Computed values

PBE0 gives cubic CaF2 a static dielectric constant ε0 of 7.6. Experiment gives CaF2 (Fm-3m) a static permittivity of 6.8 (fluorite).
PBE0 gives ScF3 (space group Pm-3m) a static dielectric constant ε0 of 6.9.
r2SCAN0 predicts that Ag2Mo2O7 (space group P-1) has a static dielectric constant ε0 of 14.7. In experiments on it, the static permittivity is 13.3 (ceramic, microwave, sintered at 460 C).
revPBE gives lime (CaO) a static dielectric constant ε0 of 18.0. Experimentally, CaO (Fm-3m) has a static permittivity of 11.8 (NaCl type).
r2SCANh predicts that PbCuAsS3 (space group Pmn2_1) has a static dielectric constant ε0 of 17.2. As measured, it has a static permittivity of 40 (seligmannite, 295 K, at 2 GHz).
GGA-PBE predicts that alpha′-NaV2O5 has a static dielectric constant ε0 of 11.5. Experiment gives it a static permittivity of 10.2 (single crystal, along a, far-infrared interference fringes at 1.2 THz).
r2SCAN+rVV10 gives BiTeI (space group P3m1) a static dielectric constant ε0 of 25.6.
r2SCAN+rVV10 predicts that Bi2Mo2O9 (space group P21/c) has a static dielectric constant ε0 of 30.7. Experiment gives Bi2Mo2O9 (P21/c) a static permittivity of 38 (ceramic, at microwave frequency).
PBE+D3 gives cubic ZnS a static dielectric constant ε0 of 8.9. Experimentally, it has a static permittivity of 8 (cubic, 298 K).
r2SCANh predicts that MgAl2O4 spinel (space group Fd-3m) has a static dielectric constant ε0 of 7.8. In experiments on it, the static permittivity is 8.4 (spinel, single crystal, 100 Hz to 100 kHz).
r²SCAN predicts that delafossite CuAlO2 (space group R-3m) has a static dielectric constant ε0 of 9.1. Measurements on it find a static permittivity of 5.5 (single crystal, along c, polarized infrared reflectance).
revPBE+D3 gives Li3BO3 (space group P21/c) a static dielectric constant ε0 of 6.7. In experiments on it, the static permittivity is 5 (ceramic, approximate value, microwave frequency).
PBEsol+U gives MnWO4 (space group P2/c) (remark: on the crystal relaxed again in that, with a U of 3.9 eV on Mn and 6.2 eV on W) a static dielectric constant ε0 of 16.2. In experiments on it, the static permittivity is 14.3 (298 K, component eps22, 5-500 kHz).
DFT-LDA gives Ba2ZnSi2O7 (space group C2/c) a static dielectric constant ε0 of 9.2. In experiments on Ba2ZnSi2O7 (C2/c), the static permittivity is 7 (polycrystal, microwave measurement).
revPBE predicts that wurtzite ZnO (space group P63mc) has a static dielectric constant ε0 of 11.1. Experiment gives ZnO (P63mc) a static permittivity of 8.33.
r2SCAN+rVV10 predicts that chalcostibite CuSbS2 (remark: with the DFT code's ε∞) has a static dielectric constant ε0 of 23.0. In experiments on it, the static permittivity is 100 (295 K, at 10 GHz, along chain axis).
revPBE predicts that chalcopyrite CdSiAs2 (space group I-42d) has a static dielectric constant ε0 of 17.3.
GGA-PBE predicts that B4C (space group Cm) has a static dielectric constant ε0 of 8.2. Experimentally, B4C (rhombohedral, R-3m) has a static permittivity of 10.
RPBE gives RbCoF3 (space group Pm-3m) a static dielectric constant ε0 of 10.2. Experimentally, RbCoF3 (Pm-3m) has a static permittivity of 6.14 (capacitance at 100 kHz).
RPBE predicts that zinc-blende ZnSe (space group F-43m) has a static dielectric constant ε0 of 11.1. Measurements on it find a static permittivity of 9.2 (300 K).
r2SCANh predicts that zinc-blende CuBr has a static dielectric constant ε0 of 6.6. In the lab, it shows a static permittivity of 7.9 (295 K).
revPBE gives ilmenite NiTiO3 a static dielectric constant ε0 of 24.1. In experiments on NiTiO3 (R-3), the static permittivity is 18 (ceramic).
r2SCAN+rVV10 predicts that diamond cubic Si (space group Fd-3m) has a static dielectric constant ε0 of 11.7. Experiment gives it a static permittivity of 11.8 (pure).
r²SCAN predicts that hardystonite (Ca2ZnSi2O7) has a static dielectric constant ε0 of 10.7. Experiment gives it a static permittivity of 11 (polycrystal, microwave measurement).